NbPtAl (F-43m)
functional: WC
remark: doubtful: the gap is so narrow that the bands may be crossed or inverted
theoretical band gap Eg: 0.10 eV

hexagonal HfNbN2 (P-6m2, No. 187), 1/1 superlattice
functional: rVV10
theoretical band gap Eg: 0.00 eV

RhRu (Pm-3m), on the lattice of RhAl
functional: DFT (PBEsol)
theoretical band gap Eg: 0.00 eV

hexagonal CaPtGe (P6_3/mmc, No. 194)
functional: HSE06 hybrid DFT
theoretical band gap Eg: 0.00 eV

LiInTe2 (P-3m1), -0.75% uniaxial strain along [11-20]
functional: r²SCAN+rVV10
theoretical band gap Eg: 0.42 eV
measured: unstrained LiInTe2 (tetragonal, I-42d): band gap = 1.5 eV (direct)

Mg4Zn4S5Se3 (R3m)
functional: HISS
theoretical band gap Eg: 3.38 eV

orthorhombic Co2Al2PbSi (Imma, No. 74)
functional: PBEsol+DMFT
theoretical band gap Eg: 0.00 eV

trigonal Mo3S4Se2 (P3m1, No. 156)
functional: MS-PBEl
theoretical band gap Eg: 0.00 eV

tetragonal Cs2PbH4 (I4/mmm, No. 139)
functional: HSE06 hybrid DFT
theoretical band gap Eg: 0.60 eV

monoclinic AgSbS (C2/m, No. 12), P = 6 GPa
functional: r2SCAN meta-GGA
theoretical band gap Eg: 0.00 eV

orthorhombic KC (Immm, No. 71)
functional: HSE06 hybrid DFT
theoretical band gap Eg: 4.55 eV

orthorhombic ordered CdS0.4Se0.6 (Imm2, No. 44)
functional: HSE06 hybrid DFT
theoretical band gap Eg: 1.68 eV

InGaZnO4 (R3m), at 10 GPa
functional: r2SCAN meta-GGA
theoretical band gap Eg: 1.96 eV
measured: InGaZnO4 (R-3m) at ambient pressure: band gap = 3.5 eV (single crystal)

hexagonal calcium monotelluride (P6_3/mmc, No. 194), relaxed at 1.5 GPa from wurtzite
functional: DFT-LDA
theoretical band gap Eg: 1.69 eV
measured: CaTe (Fm-3m) at ambient pressure: optical gap = 4.1 eV

cubic ordered Ni2Sn0.5Si0.5O4 (F-43m, No. 216), P = 4 GPa
functional: DFT (PBEsol)
theoretical band gap Eg: 0.42 eV

monoclinic ordered BeSnP0.5As1.5 (C2, No. 5), biaxially strained by +3% in the (001) plane, cell otherwise fixed
functional: r2SCAN meta-GGA
theoretical band gap Eg: 0.97 eV